PBEsol gives monoclinic Mn2ZnS3 (C2/c, monoclinic) (remark: not the ground state) a volume of 15.6 Å³/atom. PET-MAD-S 1.6 (machine-learned potential) gives monoclinic ordered Ge0.25Si0.75O2 (C2/m, monoclinic) (under biaxial strain of +1% in the (100) plane) a volume of 8.3 Å³/atom. PBE+U gives monoclinic Gd2Ni3GeSi (P21/c, monoclinic) a volume of 17.8 Å³/atom. PET-MAD-S 1.6+D3(BJ) (machine-learned potential) gives WMoO4 (P-6m2) a volume of 11.6 Å³/atom. PBE predicts that trigonal ordered Mg0.5Zn0.5O (P3m1, trigonal) (P3m1 site ordering, fraction of unlike pairs = 17%) has a volume of 12.3 Å³/atom. PBE predicts that tetragonal ordered MgSe0.5S0.5 (P4/mmm, tetragonal) has a volume of 19.4 Å³/atom. PBE gives orthorhombic W2CoNi (Pmmm, orthorhombic) a volume of 13.3 Å³/atom. LDA gives baddeleyite-type hafnium oxide a volume of 11.0 Å³/atom. In experiments on HfO2 (P21/c), the volume is 11.53 Å³/atom (diffraction). PET-OMat-S (machine-learned potential) predicts that orthorhombic Pd5NiGe3 (Amm2, orthorhombic) has a volume of 14.9 Å³/atom. r²SCAN predicts that β-silicon nitride has a volume of 10.4 Å³/atom. When it is measured, the volume is 10.39 Å³/atom (150 K, diffraction). PBEsol gives orthorhombic Si3GeSn2 (Imm2, orthorhombic) (-1.6% strain applied along the [001] axis) a volume of 24.6 Å³/atom. MACE-MPA-0 (machine-learned potential) predicts that stannite Ag2ZnSnTe4 (-3% strain applied along the [001] axis) has a volume of 33.1 Å³/atom.